First-principles data

1. orthorhombic B3N2P (Imm2), +1.6% uniaxial strain along [100], other dimensions held: DFT-LDA (remark: doubtful) hole effective mass mh* harmonically averaged over directions 0.354 m₀
2. tetragonal KYCdN2 (P-4m2): AM05 (remark: doubtful: the gap is so narrow that the bands may be inverted) hole effective mass mh* harmonically averaged over directions 1.697 m₀
3. orthorhombic Li4ZrS3O (Cmc21): GGA-PBE hole effective mass mh* harmonically averaged over directions 1.220 m₀
4. In2ClBr (P4/mmm): WC hole effective mass mh* harmonically averaged over directions 0.253 m₀, Hill-averaged shear modulus GH 10.28 GPa, polycrystalline Young's modulus (Hill) 27.82 GPa, stiffness matrix element C11 44.21 GPa, stiffness matrix element C12 25.45 GPa
5. Sn7ZnSe8 (Cm): rev-vdW-DF2 (remark: doubtful) hole effective mass mh* harmonically averaged over directions 0.184 m₀
6. tetragonal ZrWO5 (I4mm), at 5 GPa: DFT-LDA (remark: doubtful) hole effective mass mh* harmonically averaged over directions 1.551 m₀
7. monoclinic CaCdSi2O6 (C2/c): r²SCAN hole effective mass mh* harmonically averaged over directions 2.179 m₀
8. trigonal Al3SbAs2 (P3m1): PBE+D2 hole effective mass mh* harmonically averaged over directions 0.236 m₀
9. wurtzite aluminium nitride, -1.5% uniaxial strain along [11-20]: revPBE+D3 hole effective mass mh* harmonically averaged over directions 0.730 m₀
10. cubic Pb2SnTiO6 (Fm-3m), at 4.5 GPa: GGA-PBEsol hole effective mass mh* harmonically averaged over directions 0.508 m₀
11. rhombohedral Ga4Al3Sb7 (R3m): rSCAN hole effective mass mh* harmonically averaged over directions 0.110 m₀
12. monoclinic Li2ScAsS4 (C2/m): MS2 hole effective mass mh* harmonically averaged over directions 0.715 m₀
13. α-BeCl2 (Ibam): r2SCAN+rVV10 hole effective mass mh* harmonically averaged over directions 2.788 m₀
14. rhombohedral HfSi5N8 (R-3m): GGA-PBE hole effective mass mh* harmonically averaged over directions 0.616 m₀
15. delafossite copper aluminum dioxide (R-3m): GGA-PBEsol (remark: doubtful) hole effective mass mh* harmonically averaged over directions 2.001 m₀ [lab value: hole mass = 0.6 m_e (delafossite 3R, single crystal, in the basal plane, 300 K, ARPES)]
16. GeSi7 (R3m): revTPSS hole effective mass mh* harmonically averaged over directions 0.211 m₀